compound	space group	case	functional	remark	result	measured
CaSrSbI	#123	-	DFT-PBEsol	doubtful	shear modulus (VRH average) 16.97 GPa; isotropic Young's modulus in the Voigt–Reuss–Hill (VRH) scheme 43.20 GPa; elastic stiffness constant C$_{11}$ 44.08 GPa; elastic stiffness constant C$_{12}$ 32.56 GPa; elastic stiffness constant C$_{13}$ 7.14 GPa; elastic stiffness constant C$_{33}$ 108.9 GPa	-
SiGe	#156	(11-20)-oriented surface, 6.0 Å film, hydrogen-capped	DFT (LDA)	-	conduction band minimum below the vacuum level 3.43 eV	-
Al$_{3}$Cu$_{2}$Ag	#5	(100)-oriented surface, 6.8 Å film	optB88-vdW	-	workfunction 4.39 eV	-
Ag3Cu3N2	P-4m2	Mg substituting for Ag (site 2 of 2), 1 in 12	DFT (LDA)	doubtful: it includes the strain energy of another functional's geometry	substitution energy E$_{sub}$ -1.26 eV	-
Bi$_{2}$Sb$_{2}$Se$_{3}$Te$_{3}$	#8	-	PBE+D3(BJ)	-	formation energy per atom -0.23 eV atom⁻¹	-
Bi3SbTe6	-	Sn substituting for Bi (site 2 of 3) in a sheet, 1 in 6	DFT-r2SCAN	-	substitution energy E$_{sub}$ 0.39 eV	-
Mo$_{3}$B$_{2}$	#127	gallium substituting for boron, 1 in 12	DFT-PBE	-	DOS within ~0.4 eV of E$_{F}$ 0.553 states/eV per atom	-
TiZrSr$_{2}$O$_{6}$	#225	-	HSE06+D3(BJ)	-	calculated electronic band gap 4.01 eV	-
cubic Ti$_{2}$C	-	(001)-oriented surface, 6.4 Å film	DFT-PBEsol	-	average nearest-neighbor distance 2.062 Å; height difference between the highest and lowest nuclei in the film 4.375 Å; shortest interatomic contact 2.042 Å	-
bulk Janus 3R-MoSSe	-	-	DFT (LDA)	-	calculated direct gap E$_{g}$,dir 1.704 eV	-
TaLi$_{5}$O$_{5}$	#12	neutral tantalum-on-lithium antisite (site 2 of 3), 33-atom cell, from the pure elements	MACE-MPA-0 (machine-learned potential)	-	E$_{form}$ 4.27 eV	-
AlInN2	P4/mmm	-	DFT-PBEsol	doubtful: the cell and its end members may not have kept one structure	mixing energy relative to AlN and InN in the Fm-3m structure 285.7 meV atom⁻¹	-
FeTeS	P21/c	(010) surface, 11.8 Å film	DFT-PBE	doubtful	average nearest-neighbor distance 2.287 Å; height difference between the highest and lowest nuclei in the film 11.10 Å; shortest interatomic contact 2.134 Å	-
Tl$_{4}$H$_{3}$F	-	two-dimensional (2D) nanosheet	DFT-PBE	doubtful	E$_{vac}$ − E$_{VBM}$ 4.47 eV	-
L12 Cu$_{3}$Au	#221	-	WC	-	DOS within ~0.4 eV of E$_{F}$ 0.280 states/eV per atom	-
Mo$_{3}$WN$_{2}$	#44	(100)-oriented surface, 8.4 Å film	DFT-PBEsol	doubtful	DOS within ~0.2 eV of E$_{F}$ 0.614 states/eV per atom	-
AgNaH$_{2}$O$_{2}$	#5	-	DFT (LDA)	doubtful: it relaxed to a cell whose proportions differ from the given one's by over 8%	calculated electronic band gap 0.00 eV	-
TiZrO$_{4}$	#51	-	HSE03	-	calculated largest E$_{g}$ near the Fermi energy 3.292 eV; calculated HOMO-LUMO energy gap ΔE$_{HL}$ 3.292 eV	TiZrO4 (alloy, Pbcn): band gap 3.65 eV (diffuse reflectance at room temperature)
Al$_{11}$NiTi$_{4}$	#99	neutral aluminum vacancy (site 7 of 7), 32-atom cell, from the pure elements	DFT-PBE	-	E$_{form}$ 1.94 eV	-
sulvanite TaCu$_{3}$S$_{4}$	-	selenium substituting for sulfur, 1 in 16	DFT-PBE	-	substitution energy E$_{sub}$ 0.21 eV	-
ZnCd$_{4}$Te$_{5}$	#44	(100)-oriented surface, 9.2 Å film	DFT-PBE	-	calculated electronic band gap 1.45 eV	Cd0.8Zn0.2Te (alloy, F-43m): optical gap 1.57 eV (300 K, transmission cut-on energy, optical transmission)
AlGaInAsSb$_{2}$	#21	-	MACE-MPA-0 (machine-learned potential)	-	Debye temperature from elastic constants 186.5 K	-
ZrGe	P63/mmc	(10-10) surface, 6.6 Å film	DFT-PBEsol	-	workfunction 4.10 eV	-
AlGaAsSb	#156	-	DFT-PBE	-	average volume per atom 27.0 Å³/atom	-